| Compound | Space group | Case | Theory | Remark | Result | experiment |
|---|---|---|---|---|---|---|
| InNb6Te8 | P-3, trigonal | - | DFT-r2SCAN | - | crystal density 7.57 g/cm3; E_compound − E_competing phases 22 meV/atom; atomisation energy per atom 4.44 eV per atom; density of states at the Fermi energy 0.35 per eV per atom | - |
| chalcopyrite LiInS2 | - | - | r²SCAN+rVV10 | - | shear elastic modulus 17 GPa; modulus of elasticity 46 GPa | - |
| BiGa7Nb8O32 | Cm, monoclinic | (2 0 -1) surface | DFT-r2SCAN | - | surface energy 0.6 J m-2 | - |
| alpha-Bi2Mo3O12 | - | - | G0W0 with spin-orbit coupling | - | theoretical band-gap energy 4.4 eV | band gap 2.88 eV |
| CoPtO2 | R-3m, rhombohedral | - | r²SCAN+rVV10 | - | shear elastic modulus 119 GPa; modulus of elasticity 311 GPa | - |
| Na2MgSn | P63/mmc, hexagonal | - | DFT-r2SCAN | - | ΔHf -0.3 eV per atom | - |
| Sc2(SeO3)(SeO4)(TeO3) | P21/c, monoclinic | - | r²SCAN+rVV10 | - | K0 45 GPa | - |
| Sr2HfO4 | P42/ncm, tetragonal | - | DD-r²SCANH with spin-orbit coupling | - | offset of the lowest direct gap above the band gap computed with DD-r²SCANH 0.04 eV | - |
| NaPt3Si2 | Imm2, orthorhombic | - | DFT-r2SCAN | - | magnetic moment 0.0 μB per atom | - |
| BaCo2Ge2 | I4/mmm, tetragonal | - | DFT-r2SCAN | - | volume 20 A^3/atom | - |
| Mg2ZnTe3 | Cc | - | r²SCAN+rVV10 | - | K0 43 GPa | - |
| Be16Si16BiAs31 | C2, monoclinic | - | r²SCANh | - | theoretical Eg^SOC 1.51 eV; crystal density 4.26 g/cm3; E_compound − E_competing phases 17 meV/atom | - |
| double perovskite La2ZnTiO6 | - | - | DFT-HSE06 | - | theoretical minimum direct energy gap 2.14 eV; theoretical Eg^SOC 2.13 eV | band gap 3.9 eV (powder, diffuse reflectance) |
| ordered Sc3Se0.5S1.5 | P21/m, monoclinic | - | DFT-r2SCAN | - | crystal density 3.76 g/cm3; E_compound − E_competing phases 65 meV/atom; atomisation energy per atom 5.15 eV per atom; density of states at the Fermi energy 0.47 per eV per atom | - |
| Sr2MgP2 | Cmc21, orthorhombic | - | DFT-HSE06 | - | theoretical minimum direct energy gap 2.21 eV; theoretical Eg^SOC 1.97 eV | - |
| LiNi4Ge2 | P42/mnm, tetragonal | - | DFT-r2SCAN | - | volume 13 A^3/atom | - |
| AcTaO4 | Cmc21 | - | DFT-r2SCAN | - | shear elastic modulus 72 GPa; modulus of elasticity 186 GPa | - |
| β′-Mg9Si5 | - | - | HSE06 with spin-orbit coupling | - | offset of the lowest direct bandgap above the fundamental bandgap (HSE06 hybrid functional with spin–orbit interaction) 0.30 eV; spin–orbit lowering of the HSE06 gap Eg 0.00 eV | - |
| AcIr2Zn4 | P42/mnm, tetragonal | - | DFT-r2SCAN | - | volume 18 A^3/atom | - |
| LuAgSb2 | P4/nmm, tetragonal | (1 1 3) surface | DFT-r2SCAN | - | electron work function 4.5 eV | - |
| Ni2BiS | P-6m2 | - | DFT-r2SCAN | the magnetic order is undecided | magnetic moment 0.1 μB per atom | - |
| Nb6OsPt | Pm-3 | (221) surface | DFT-r2SCAN | - | electron work function 3.8 eV | - |
| double perovskite Ba2ZnWO6 | - | - | HSE06 with spin-orbit coupling where it matters, over all directions | - | me* 1.59 m_0 | - |
| RbYZnTe3 | Cmcm | - | DFT-HSE06 | - | theoretical minimum direct energy gap 2.17 eV; theoretical Eg^SOC 1.91 eV; crystal density 4.86 g/cm3; E_compound − E_competing phases -1 meV/atom | - |